## chalcopyrite AgInTe₂
DFT (PBEsol) results
formation energy: -0.22 eV/atom
measured: formation enthalpy -115.1 kJ/mol (powder, 298 K, solid-state EMF at 420-489 K)